Calculations on a sheet of 3R-MoTe$_2$ (4 layers) with rev-vdW-DF2 (remark: doubtful) yield an ionization potential of 5.04 eV. Experiment gives MoTe2 (P63/mmc) an ionisation energy of 4.9 eV ((0001) face, photoemission). With PBE, we obtain for the (010) surface plane of CaMgC$_2$N$_4$ (space group C2/m) (6.9 Å film) an ionization potential of 4.98 eV. Calculations on a sheet of rhombohedral Bi2Se3 (space group R-3m) (3 layers) with r2SCAN+D3(BJ) yield an ionization potential of 5.78 eV. With PBE, we obtain for a sheet of Ga2SeS (space group R3m) (2 layers) (remark: doubtful) an ionization potential of 5.18 eV. Calculations on a sheet of GeBi$_2$Te$_4$ (space group R3m) (1 layer) with r2SCAN+rVV10 (remark: doubtful) yield an ionization potential of 5.42 eV. Calculations on the (0001) surface plane of SnO$_2$ (tin oxide) (space group P3$_2$21) (6.4 Å film) with SCAN yield an ionization potential of 8.40 eV. Experimentally, SnO2 (P42/mnm) has an ionisation energy of 8.6 eV. With LDA, we obtain for the (100) surface plane of K$_2$CdSiSe$_4$ (space group I-4) (7.5 Å film) an ionization potential of 5.28 eV. With HSE06@PBE, we obtain for the (0001) surface plane of beta-Si$_3$N$_4$ (5.8 Å film) an ionization potential of 7.08 eV. With HSE06, we obtain for the (100) surface of In3PAsSb (space group Imm2) (4.3 Å film) an ionization potential of 5.11 eV. With PBEsol, we obtain for the (11-20) surface plane of Ga$_4$AlP$_5$ (gallium aluminum phosphide) (space group R3m) (3.9 Å film) an ionization potential of 5.68 eV. Calculations on the (010) surface of Cd3S2Se (space group Imm2) (18.8 Å film) with r2SCAN yield an ionization potential of 6.03 eV. With PBEsol, we obtain for the (110) surface plane of AlSb (aluminum antimonide) (space group F-43m) (17.4 Å film) an ionization potential of 4.84 eV. In experiments on it, the ionisation energy is 5.22 eV ((110) face).